## Pb3Sn2SSe4 [R3m], (0001)-plane biaxial strain: -1.5%
r²SCAN results
V/N: 27.6 A^3/atom

## intermetallic NbPt3 [I4/mmm], (001)-plane biaxial strain: +2.4%
CHGNet 0.3.0 (machine-learned potential) results
V/N: 16.1 A^3/atom
lab value: unstrained NbPt3 (P21/m): volume 15.35 Å³/atom (diffraction)

## strontium boride [Pm-3m], [110] axis strained uniaxially by -2.25%
r2SCAN+D3(BJ) results
V/N: 10.3 A^3/atom

## Cu8Ge [I4/mmm], at 20 GPa
PET-MAD-S 1.6 (machine-learned potential) results
V/N: 10.6 A^3/atom

## mercury lead sulfide HgPb4S5 [R-3m]
vdW-DF-cx results
V/N: 25.2 A^3/atom

## cesium lithium rhodium fluoride Cs2LiRhF6 [Fm-3m]
r²SCAN results
V/N: 15.6 A^3/atom

## AuPbSeF [P4/nmm]
vdW-DF3-opt1 results
V/N: 19.6 A^3/atom

## tin sulfide Sn3S [Pmm2], (001)-plane biaxial strain: +2%
vdW-DF-cx results
V/N: 27.5 A^3/atom

## intermetallic MgScZr [I4mm]
MS0 results
V/N: 23.6 A^3/atom

## Ti3Mo5 [Im-3m]
TM results
V/N: 15.6 A^3/atom

## copper nickel indium antimonide CuNi2InSb [P3m1]
r2SCAN+rVV10 results
V/N: 15.6 A^3/atom

## intermetallic IrCo2AgAl4 [C2/m], C2/m atomic arrangement
MACE-MPA-0 (machine-learned potential) results
V/N: 13.3 A^3/atom

## hafnium niobium cobalt silicide HfNbCoSi2 [C2/m], (010)-plane biaxial strain: +3%
GGA-PBEsol results
V/N: 14.9 A^3/atom

## AlB2-type hafnium diboride [P6/mmm], [1-100] axis strained uniaxially by +2%
r2SCAN-L results
V/N: 10.0 A^3/atom
lab value: unstrained HfB2 (P6/mmm): volume 9.90 Å³/atom (diffraction)

## Pb3SSe2 [C2/m], C2/m atomic arrangement
PET-OMAD-S (machine-learned potential) results
V/N: 27.5 A^3/atom

## intermetallic MnRuPtGa [R3m]
SevenNet-l3i5 (machine-learned potential) results
V/N: 14.4 A^3/atom

## Li3AsS3Te [R3m]
GGA-PBEsol results
V/N: 28.6 A^3/atom

## Ga3AlPAs3 [Pmm2], +3% uniaxial strain along [100]
PBEsol+D3(BJ) results
V/N: 22.1 A^3/atom

## palladium nickel boride PdNi3B2 [Fmm2], [100] axis strained uniaxially by +2%
BEEF-vdW results
V/N: 9.8 A^3/atom

## K2TlPO4 [Imm2], (001)-plane biaxial strain: -0.75%
HSE06 results
V/N: 17.5 A^3/atom

## magnesium lead tin selenide Mg2Pb2SnSe5 [I4/mmm], at p = 4 GPa
GGA-PBEsol results
V/N: 23.5 A^3/atom

## intermetallic Nb3Mo13 [Amm2]
HSE06 results
V/N: 15.8 A^3/atom

## intermetallic Zr4Ti4CuAg3 [I4mm]
GGA-PBEsol results
V/N: 18.1 A^3/atom

## FeMoSe4Cl [P4/nmm]
rVV10 results
V/N: 28.0 A^3/atom